monoclinic CaLa₃Fe₄O₁₂ [Pm, no. 6]
functional: DFT-r2SCAN
density of electronic states g(E) within roughly 0.4 eV on either side of the Fermi level: 0.225 states/eV per atom
DOS spin polarization near E_F: 0.73 %
maximum local spin moment: 3.829 Bohr magnetons

tetragonal Ti₂MnRh₂AuAl₂ [P-4m2, no. 115]
functional: DFT-PBEsol
density of electronic states g(E) within roughly 0.4 eV on either side of the Fermi level: 0.447 states/eV per atom

ω-Ta [P6/mmm, no. 191]
functional: DFT-PBEsol
atomic volume: 18.0 A^3/atom
measured: Ta (P-421m): volume = 18.44 Å³/atom (295 K, diffraction)

MgBeZnTe3 [P3m1], (11-20) surface, 8.5 Å film
functional: DFT-PBEsol
surface energy per unit area: 0.31 J m⁻²

monoclinic FeRhS₄ [P2₁/c, no. 14], neutral S antisite on the Rh site (S_Rh), 24-atom supercell
functional: PBEsol+DMFT
highest long-lived on-site d-electron moment in the paramagnetic (PM) phase: 0.344 Bohr magnetons
max. instantaneous d moment: 1.606 Bohr magnetons

tetragonal Sc₄ZrNi₅ [P4/mmm, no. 123]
functional: PET-OMat-S (machine-learned potential)
atomic volume: 16.0 A^3/atom

tetragonal Hf₅CuZn₄ [P4/mmm, no. 123], neutral vacant Zn site (Va_Zn) (site 1 of 2), 40-atom supercell
functional: BEEF-vdW
density of electronic states g(E) within roughly 0.4 eV on either side of the Fermi level: 0.770 states/eV per atom

monoclinic Pd₄CuIn [C2/m, no. 12], neutral vacant Cu site (Va_Cu), 36-atom host supercell, chemical potentials taken from the elemental phases
functional: DFT-HSE06
remark: doubtful: it includes the strain energy of another functional's geometry
formation energy: 1.35 eV

MgYPd, slab model of the (001) surface, thickness t ≈ 13 Å (ordered-cell indices), Lu substitution at the outermost Y sites
functional: DFT-PBEsol
average distance from each atom to its closest neighbor: 2.752 Å
distance between the outermost atomic planes: 11.06 Å
d_NN between a substituted site and the rest of the film: 2.744 Å

monoclinic Ta₄SeS₁₁ [Pm, no. 6]
functional: MVS
strong-absorption edge at α = 10 × 10⁴ cm⁻¹: 1.694 eV
reflectance R at λ = 589 nm: 37.74 %
589 nm refractive index: 4.035
589 nm extinction coefficient: 0.757
193 nm refractive index: 2.111
193 nm extinction coefficient: 2.181

orthorhombic In₂TiO₅ [Cmcm, no. 63], neutral vacant In site (Va_In), 48-atom host supercell, chemical potentials taken from the elemental phases
functional: DFT-HSE06
formation energy: 8.90 eV

orthorhombic WV₂IrO₈ [Imm2, no. 44]
functional: PBEsol+DMFT
highest long-lived on-site d-electron moment in the paramagnetic (PM) phase: 1.606 Bohr magnetons
max. instantaneous d moment: 2.041 Bohr magnetons

tetragonal HfGeO₄(101) surface [I4₁/a, no. 88], 13.2 Å thin film
functional: DFT (LDA)
ionization potential (IP): 6.51 eV

CaNi4Sb2 [I4/mcm]
functional: SevenNet-l3i5 (machine-learned potential)
K_0: 107 GPa

monoclinic Ti₄Nb₂CN₅ [C2/m, no. 12], O dopant on a N site (O_N) (site 3 of 3), sublattice concentration 1/15
functional: TM
density of electronic states g(E) within roughly 0.4 eV on either side of the Fermi level: 0.406 states/eV per atom

trigonal AlIn₂Si₃C₃N₃ [P31m, no. 157]
functional: MACE-MPA-0+D3(BJ) (machine-learned potential)
atomic volume: 11.7 A^3/atom

tetragonal TiNi₂Si₃ [I4/mmm, no. 139]
functional: DFT-r2SCAN
lattice parameter a: 3.710 Å
c: 23.17 Å

scheelite-type LuVO₄ [I4₁/a, no. 88], Ge dopant on an O site (Ge_O), sublattice concentration 1/16
functional: DFT-r2SCAN
c: 10.95 Å
mean dopant–nearest-neighbour distance: 1.848 Å
volume change per atom: 5.927 %

tetragonal Mg₅In₄Al(110) surface [P4/mmm, no. 123], 9.0 Å thin film
functional: DFT-r2SCAN
density of electronic states g(E) within roughly 0.2 eV on either side of the Fermi level: 0.394 states/eV per atom

tetragonal FeRh₂Al₃ [P4/mmm, no. 123]
functional: DFT-PBEsol
formation enthalpy: -0.86 eV per atom

monoclinic Ca₄PtAu(001) surface [C2/c, no. 15], 10.9 Å thin film
functional: DFT-r2SCAN
surface energy per unit area: 0.73 J m⁻²

Sr8ZnBi5 [I-4], neutral Sr interstitial, 28-atom cell
functional: DFT-r2SCAN
remark: doubtful: a label or description may not fit the structure that was computed
density of electronic states g(E) within roughly 0.4 eV on either side of the Fermi level: 0.342 states/eV per atom

BaAgBiTe3 [P21/m], (010) surface, 9.0 Å film
functional: DFT-PBEsol
surface energy per unit area: 0.41 J m⁻²

RbCaBrI2 [P21/m], (010) surface, 6.9 Å film
functional: PBEsol+D3(BJ)
remark: doubtful: it includes the strain energy of another functional's geometry
surface energy per unit area: 0.39 J m⁻²

orthorhombic TiTaAl₄ [Cmcm, no. 63], Ag dopant on a Ti site (Ag_Ti), sublattice concentration 1/6
functional: DFT (LDA)
remark: doubtful: it includes the strain energy of another functional's geometry
substitution energy: 1.73 eV

Sn2PtS3Se3 [P3m1], I substituting for Se (site 1 of 3), 1 in 12
functional: HSE06+D3(BJ)
remark: doubtful
calculated largest eigenvalue gap in the neighborhood of the Fermi level: 0.656 eV

orthorhombic Co₂Al(100) surface [Cmmm, no. 65], 4.0 Å thin film
functional: DFT-PBEsol
surface energy per unit area: 2.39 J m⁻²

monoclinic SnF₃ [C2/c, no. 15], Cl dopant on a F site (Cl_F) (site 1 of 3), sublattice concentration 1/36
functional: r2SCANh
calculated largest eigenvalue gap in the neighborhood of the Fermi level: 4.040 eV
calculated energy separation between the highest filled and lowest empty states: 4.040 eV

trigonal Ca₃Ag₂Zn₂P₄ [P-3m1, no. 164], neutral Ag antisite on the P site (Ag_P) (3-fold site), 33-atom supercell
functional: TASK
density of electronic states g(E) within roughly 0.4 eV on either side of the Fermi level: 0.207 states/eV per atom

wurtzite-derived ZnTiN₂(010) surface, 13.0 Å thin film
functional: DFT (LDA)
conduction band minimum below the vacuum level: 2.95 eV

Pd₂Se₃, 2D sheet
functional: DFT-HSE06
ionization potential (IP): 5.54 eV

Sc6BSe5 [C2/m], Br substituting for Se (site 3 of 3), 1 in 15
functional: DFT-r2SCAN
density of electronic states g(E) within roughly 0.4 eV on either side of the Fermi level: 0.451 states/eV per atom